Calculated properties

DFT-PBEsol gives ordered Ga0.5Al0.5N in No. 156 (+1.5% uniaxial deformation along [0001]) a m_h* (harmonic average over directions) of 0.668 m_e.
DFT-PBE gives ordered GeZr0.5Ti0.5O3 in No. 160 (remark: doubtful: it includes the strain energy of another functional's geometry) an E_form of -2.3 eV per atom.
DFT-PBEsol gives AgMo3 in No. 166 (remark: doubtful: it includes the strain energy of another functional's geometry) an E_form of 0.6 eV per atom.
In the lab, unstrained MoN (P63mc) shows a volume of 10.01 Å³/atom (diffraction). DFT-PBE predicts that MoN in No. 194 ((0001)-plane biaxial strain: -0.8%) has an average volume per atom of 10 Å³/atom.
EAM (force field) predicts that CoAu2Cu in C2/m (at 3 GPa) has an average volume per atom of 14 Å³/atom.
As measured, W (Im-3m) has a C44 of 151 GPa (bcc, single crystal, 298 K), a Poisson's ratio of 0.28 (polycrystal, 295 K), a longitudinal speed of sound of 5.17 km/s, a transverse speed of sound of 2.884 km/s (300 K, isotropic average from single-crystal elastic constants) and a Debye temperature of 400 K (compiled low-temperature limit). DFT (LDA) predicts that W in Im-3m has an elastic stiffness constant C44 of 152.9 GPa, a Poisson's ratio (Voigt–Reuss–Hill average) of 0.295, a polycrystalline P-wave velocity of 5.289 km/s, a polycrystalline shear wave velocity of 2.852 km/s and a Θ_D (elastic) of 380.8 K.
MACE-MPA-0 (machine-learned potential) gives HfCrC2 in No. 123 (remark: not the ground state; without LO-TO splitting) a highest-frequency Γ mode without LO–TO splitting of 661 cm^-1.
DFT (r2SCAN) gives BaSrHfTiO6 in Pmm2 an average volume per atom of 13 Å³/atom.
r2SCAN0+D4 gives LaLuAl2O6 in No. 121 (+1% uniaxial deformation along [110]) a computed bandgap energy of 6.5 eV.
DFT-PBE gives Ni2CuSn in F-43m an electronic DOS in a window of about ±0.2 eV centered on the Fermi energy of 0.578 states/eV per atom, a Fermi velocity averaged over the Fermi surface of 5.978 10⁵ m/s, an elastic stiffness constant C11 of 139.1 GPa, an elastic stiffness constant C12 of 148.3 GPa and an elastic stiffness constant C44 of 82.81 GPa.
MACE-MPA-0 (machine-learned potential) predicts that InScAl4N6 in P3m1 has an E_form of -1.2 eV per atom.
DFT-PBE predicts that TaNbC2 in P-6m2 (on the lattice of TaNbN2) has an electronic DOS in a window of about ±0.2 eV centered on the Fermi energy of 0.512 states/eV per atom and a Fermi velocity averaged over the Fermi surface of 4.448 10⁵ m/s.
DFT-PBEsol predicts that In2Al5P7 in No. 119 has a mass per unit volume of 3.169 g/cc, an average nearest-neighbor distance of 2.398 Å, a unit cell dimension a of 3.949 Å, a c-axis length of 39.05 Å and an average of the 4 shortest interatomic distances from the P site of 2.419 Å.
DFT-PBEsol predicts that InAlZnO4 in R3m has a unit cell dimension a of 3.259 Å, a c-axis length of 25.66 Å, a mass per unit volume of 5.725 g/cc and an average nearest-neighbor distance of 1.948 Å.
LAK predicts that ordered Hf0.5Zr0.5SiO4 in No. 119 ((001) plane strained biaxially by +1.6%, remaining dimensions unchanged) has a computed bandgap energy of 5.1 eV.
MACE-MPA-0 (machine-learned potential) gives ordered Cd0.25Zn0.75S0.5Se0.5 in No. 160 ((11-20)-plane biaxial strain: -1.2%) an average volume per atom of 23 Å³/atom.
DFT-PBE predicts that Zr4Mo5Fe3 in No. 12 has a shortest Fe–neighbor distance in the first coordination shell of 2.552 Å and a longest Fe–X distance (X = first-shell neighbor) of 2.639 Å.
PET-MAD-S 1.6 (machine-learned potential) predicts that ordered In1.5Al0.5NSb in No. 25 (-2.4% uniaxial deformation along [010]) has an average volume per atom of 22 Å³/atom.
DFT (LDA) gives Sc3SbSe3Te3 in No. 6 an electron band mass of 0.78 m_e.
When unstrained Fe2O3 (α (hematite), R-3c) is measured, the saturation moment per atom is 0.002 μB (in a saturating field, along perpendicular to [111], weak ferromagnetic moment of canted antiferromagnet). DFT-PBEsol gives Fe2O3 in No. 167 ((0001) plane strained biaxially by +1.6%, remaining dimensions unchanged) (remark: doubtful: the run may have ended in a false, metastable or unconverged electronic or spin state) a net spin moment of 0.4 μB/atom.
Experimentally, Mg3Bi2 (P-3m1) has a longitudinal speed of sound of 3.12 km/s (polycrystal, resonant ultrasound spectroscopy), a transverse speed of sound of 1.522 km/s (polycrystal, resonant ultrasound spectroscopy) and a Debye temperature of 175 K (single crystal, calorimetric, T^3 term of low-temperature heat capacity). PET-OMAD-S (machine-learned potential) predicts that α-Mg3Bi2 in P-3m1 has an elastic stiffness constant C44 of 15.45 GPa, a Poisson's ratio (Voigt–Reuss–Hill average) of 0.316, a polycrystalline P-wave velocity of 3.196 km/s, a polycrystalline shear wave velocity of 1.657 km/s and a Θ_D (elastic) of 182.8 K.
HSE06@PBE gives MgZnTe2 in R3m a computed bandgap energy of 2.2 eV.
PET-OMat-S (machine-learned potential) predicts that MnFeCoNi9 in No. 38 has an average volume per atom of 11 Å³/atom.
MACE-MPA-0 (machine-learned potential) gives PdPtNi2 in No. 65 a lowest zone-center optical phonon frequency (negative if imaginary) of 50.40 cm^-1.
hybrid DFT (HSE06) predicts that ordered Mg0.25Cd0.25Zn0.5S in No. 156 ((0001)-plane biaxial strain: +1%) has a computed E_g^dir of 2.649 eV.
PBE+U gives TiCrO3 in R32 (+3% biaxial strain in the (0001) plane) a largest single-site spin moment (m_max) of 3.022 Bohr magnetons.
DFT (r2SCAN) predicts that YbPd2Pb2 in No. 139 (at a pressure of 4.5 GPa) has an electronic DOS in a window of about ±0.2 eV centered on the Fermi energy of 0.409 states/eV per atom.
DFT (r2SCAN) predicts that InAg3O2 in No. 67 has a longest Ag–X distance (X = first-shell neighbor) of 2.107 Å.
DFT-PBEsol predicts that CaCu5-type LaNi5 in No. 191 has an electronic DOS in a window of about ±0.2 eV centered on the Fermi energy of 0.989 states/eV per atom, a spin polarization P close to the Fermi level of -28.96 % and a largest single-site spin moment (m_max) of 0.359 Bohr magnetons.
DFT-PBE gives TiCu in No. 166 an electronic DOS in a window of about ±0.2 eV centered on the Fermi energy of 1.241 states/eV per atom and a Fermi velocity averaged over the Fermi surface of 3.232 10⁵ m/s.
Measurements on PdCo (phase not stated) find an ordered moment of 2 μB (for Co, neutron diffraction). DFT-PBE predicts that PdCo in P-3m1 (remark: not the ground state) has an electronic DOS in a window of about ±0.4 eV centered on the Fermi energy of 1.044 states/eV per atom and a largest single-site spin moment (m_max) of 1.909 Bohr magnetons.
As measured, unstrained BaTiO3 (perovskite, P4mm) has a band gap of 3.3 eV (approximate). DFT-PBEsol gives tetragonal BaTiO3 in No. 99 (-1% uniaxial deformation along [001]) a computed bandgap energy of 1.8 eV.